{"compound": "tetragonal AgSe3", "space_group": "P4/mmm", "method": "PBE+D4", "volume [Å³ per atom]": 21.6}
{"compound": "hexagonal MoRuSi", "space_group": "P-62m", "method": "PET-OMat-S (machine-learned potential)", "formation energy [eV per atom]": -0.35}
{"compound": "CuGeO2", "space_group": "C2/m", "system": "at 3 GPa", "method": "DFT (LDA)", "volume [Å³ per atom]": 10.2}
{"compound": "monoclinic Pt8Ge3Si5", "space_group": "Pm", "system": "(001) in-plane biaxial strain of -1%", "method": "DFT-PBE", "volume [Å³ per atom]": 15.8}
{"compound": "cubic Sr2HgMoO6", "space_group": "Fm-3m", "system": "P = 7.5 GPa", "method": "DFT-PBE", "lattice constant a [Å]": 8.258, "density [g/cm³]": 6.696, "mean distance to the nearest neighbour [Å]": 2.135, "mean distance from the Hg site to its 6 nearest neighbours [Å]": 2.234}
{"compound": "zinc-blende aluminum arsenide", "method": "DFT (r2SCAN)", "volume [Å³ per atom]": 22.9, "experiment": "volume 22.67 Å³/atom (diffraction)"}
{"compound": "hexagonal InNbC2", "space_group": "P63mc", "method": "PET-OMAD-S (machine-learned potential)", "elastic constant C44 [GPa]": 38.47, "Poisson's ratio (Hill average)": 0.370, "longitudinal speed of sound in a polycrystal [km/s]": 5.567, "transverse speed of sound in a polycrystal [km/s]": 2.527, "elastic Debye temperature [K]": 343.3}
{"compound": "trigonal AlGaAs2", "space_group": "P3m1", "method": "DFT-PBE", "volume [Å³ per atom]": 23.6}
{"compound": "rhombohedral Mg2GeSiO6", "space_group": "R3", "method": "RPBE", "remark": "doubtful: it includes the strain energy of another functional's geometry", "formation energy [eV per atom]": -2.18}
{"compound": "MgCNi3", "space_group": "Pm-3m", "method": "WC", "density of states within about 0.2 eV of the Fermi level [states/eV per atom]": 0.893}
{"compound": "monoclinic Al8P7As", "space_group": "Cm", "system": "(010) in-plane biaxial strain of +2%", "method": "DFT-PBEsol", "volume [Å³ per atom]": 22.0}
{"compound": "orthorhombic Ir2Pt3PdSi3", "space_group": "Amm2", "method": "MACE-MPA-0 (machine-learned potential)", "remark": "without LO-TO splitting", "highest zone-center phonon frequency [cm⁻¹]": 420}